Simulation summary

PBEsol run on CoIrRu₂ (P3m1, trigonal) finished: DOS near E_F (about ±0.4 eV) = 1.036 states/eV per atom, spin polarisation in the vicinity of the Fermi level = -7.21 %, highest spin moment of any atom = 1.724 μ_B
PBE+D3(BJ) run on alpha-vanadia (Pmmn, orthorhombic) finished: volume per atom = 13.0 Å³ per atom; vs experimental value: volume = 12.91 Å³/atom (diffraction)
optB88-vdW run on rock-salt lead(II) telluride (001) (Fm-3m, cubic), 9.7 Å film finished: E_vac − E_VBM = 4.83 eV; vs experimental value: PbTe (Fm-3m): ionisation energy = 5 eV (photoemission threshold)
HSE06 run on GeS₂Se₂Sn (P2/m, monoclinic) finished: calculated VBM–CBM gap = 0.86 eV
PBE0@PBE run on CaSrO4 (I422), (100) surface, 9.7 Å film finished: calculated smallest valence-to-conduction band gap at the same k-point = 4.780 eV
PBE run on ScTi3N4 (Pm-3m), Al substituting for Ti, 1 in 12 finished: cell parameter a = 4.304 angstrom, average of the 6 shortest interatomic distances from the doping site = 2.093 angstrom, ΔV/V (per-atom volumes) = -0.481 %
HSE06+D3(BJ) run on rock-salt aluminium nitride (001), 16.2 Å film finished: calculated VBM–CBM gap = 4.32 eV; vs experimental value: bulk AlN (wurtzite, P63mc): band gap = 6.2 eV (298 K)
LDA run on GaAlPAs (P3m1), (11-20) surface, 9.8 Å film finished: E_vac − E_VBM = 5.52 eV
PBEsol run on ferroelectric LiNbO3 (R3c), (11-20) surface, 7.7 Å film finished: mean nearest-neighbour distance = 1.877 angstrom, slab thickness d between the centres of the outermost atoms = 7.946 angstrom, shortest interatomic distance d_min = 1.758 angstrom
HSE06@PBE run on BiS₃Sb (R3m, rhombohedral), two-dimensional structure, 1 layer finished: calculated VBM–CBM gap = 1.43 eV
HSE06@PBE run on orthorhombic magnesium silicon nitride (010), 13.0 Å film finished: calculated VBM–CBM gap = 4.22 eV; vs experimental value: bulk MgSiN2 (Pna21): band gap = 5.6 eV (X-ray emission and absorption)
r2SCAN run on CdMg₂O₆Zn₃ (10-10) (P31m, trigonal), 9.9 Å film finished: specific surface energy = 1.29 J/m^2